At the DFT (r2SCAN) level, Bi4Mg4PrLi (space group P3m1, trigonal) shows a density of 6.23 g/cm³.
At the DFT (r2SCAN) level, 6H-Ru2InBa3O9 shows a largest atomic moment of 1.37 μB, a magnetisation of 0.00 T and a lead of parallel spins over the best other order of -10 meV per magnetic atom.
In the lab, ScAgSn (Ima2) shows a volume of 20.96 Å³/atom (293 K, diffraction). According to DFT (r2SCAN), ScAgSn (space group Ima2) has a volume of 21.3 Å³/atom.
At the r2SCAN+rVV10 level, AgTlTe (space group P4/nmm, tetragonal) shows a density of 8.47 g/cm³ and a cohesive energy of 2.90 eV/atom.
Measurements on SiF4 (I-43m) find a density of 2.12 g/cm³ (cubic). At the r2SCAN+D4 level, SiF4 (silicon tetrafluoride) (space group I-43m, cubic) shows a density of 2.34 g/cm³.
At the DFT (r2SCAN) level, InHgNa (space group P6_3/mmc, hexagonal) shows a calculated band gap of 0.00 eV.
At the G₀W₀@r2SCAN level, α-sodium hydroxide (space group Cmcm, orthorhombic) shows a calculated excess of the least direct gap over the band gap by G0W0, before the exciton of 0.00 eV.
As measured, LaPtSn (Pnma) has a volume of 23.63 Å³/atom (diffraction). At the DFT (r2SCAN) level, LaPtSn (space group F-43m) shows a volume of 27.0 Å³/atom.
At the DFT (r2SCAN) level, Be3Pd2La (space group P6/mmm, hexagonal) (remark: the magnetic order is undecided) shows a largest atomic moment of 0.10 μB, a magnetisation of 0.07 T, a size of the spin polarisation at Fermi level of 0.0 % and a lead of parallel spins over the best other order of 0.9 meV per magnetic atom.
At the DFT (r2SCAN) level, Ti2MgPbO6 (space group R-3, rhombohedral) (nonmagnetic calculation) shows an energy of formation of -2.87 eV/atom.
At the DFT (r2SCAN) level, K2Ag2F9 (space group Cm) (remark: the magnetic order is undecided) shows a largest atomic moment of 0.48 μB, a magnetisation of 0.06 T and a lead of parallel spins over the best other order of 0.0 meV per magnetic atom.
According to DFT (PBE), LuCsO2 (space group P6_3/mmc, hexagonal) has a net moment of 0.00 μB/atom.
According to DFT (r2SCAN), wurtzite-derived Mg2SbN3 (space group Cmc2_1, orthorhombic) has a density of 4.35 g/cm³, an energy above competing phases of -14 meV/atom and a cohesive energy of 3.92 eV/atom.
According to DD-r2SCANH, BeCN2 (space group Cm, monoclinic) has a calculated band gap of 5.70 eV.
At the DFT (PBE) level, U4Rh7Sb6 (space group Im-3m) shows a largest atomic moment of 2.24 μB, a magnetisation of 0.35 T, a size of the spin polarisation at Fermi level of 50 % and a lead of parallel spins over the best other order of 0.0 meV per magnetic atom.
At the r2SCAN+U level, MnAsO4 (manganese(III) arsenate) (space group P2_1/c, monoclinic) shows a spin polarisation of a current along its best direction of 0.0 %, a largest altermagnetic splitting of 0.00 eV, a mean altermagnetic splitting of 0.000 eV and a lead of the best altermagnetic order over the best other of -24.5 meV per magnetic atom.
When Sn2P2S6 (P21/c) is measured, the volume is 22.66 Å³/atom (diffraction). According to rev-vdW-DF2, Sn2P2S6 (tin thiohypodiphosphate) (space group R-3, rhombohedral) has a volume of 24.8 Å³/atom.
According to DFT (r2SCAN), PdSrAs (space group P6_3/mmc, hexagonal) has an energy of formation of -1.08 eV/atom.
According to DFT (PBEsol), W4CsO12 (space group F-43m, cubic) has a density of 6.46 g/cm³ and a states at Fermi level of 0.68 per eV per atom.
At the DFT (PBE) level, TlGaTe2 (thallium gallium telluride) (space group I4/mcm, tetragonal) shows a net moment of 0.00 μB/atom.
Experimentally, HgAgSI (low-temperature orthorhombic) has a density of 6.68 g/cm³ (X-ray density). At the DFT (r2SCAN) level, HgAgSI (space group I2_12_12_1, orthorhombic) shows a density of 6.34 g/cm³, an energy above competing phases of 34 meV/atom and a cohesive energy of 2.14 eV/atom.
At the DFT (r2SCAN) level, Sc2Nb3Si4 (space group Pnma) shows a density of 5.28 g/cm³, an energy above competing phases of -81 meV/atom, a cohesive energy of 5.98 eV/atom and a states at Fermi level of 0.33 per eV per atom.
According to DFT (r2SCAN), Ti2MnN2 (space group P4/nmm, tetragonal) has a largest atomic moment of 2.65 μB, a magnetisation of 0.00 T, a size of the spin polarisation at Fermi level of 0.0 % and a lead of parallel spins over the best other order of -127 meV per magnetic atom.
At the r2SCAN+rVV10 level, Pb6BaK (space group Fm-3m, cubic) shows a volume of 31.8 Å³/atom.
According to DFT (LDA), Bi2CoZr3Sc3 (space group P-62m, hexagonal) has a volume of 21.0 Å³/atom.
According to DFT (PBEsol), YCa2AgSe4 (space group P4/mmm, tetragonal) has a calculated band gap of 0.00 eV.
At the r2SCAN+U+rVV10 level, KNiPO4·3H2O (space group P3, trigonal) shows a calculated least direct gap of 4.57 eV.
In experiments on Tl3SbS4 (P1), the volume is 27.74 Å³/atom (diffraction). According to DFT (r2SCAN), Tl3SbS4 (space group I-43m, cubic) has a volume of 29.4 Å³/atom.
At the r2SCAN+U level, Ni5Li3O10 (space group C2/m, monoclinic) (remark: the magnetic order is undecided) shows a largest atomic moment of 0.97 μB, a magnetisation of 0.07 T and a lead of parallel spins over the best other order of -5 meV per magnetic atom.
According to DFT (r2SCAN), NiCu6S7 (space group P3m1, trigonal) has a volume of 16.9 Å³/atom.
At the HSE06 with spin-orbit coupling level, NbS4 (space group Ibam) shows a calculated band gap of 1.75 eV.
According to DFT (r2SCAN), Ca7Au3 (space group P63mc) has a net moment of 0.00 μB/atom.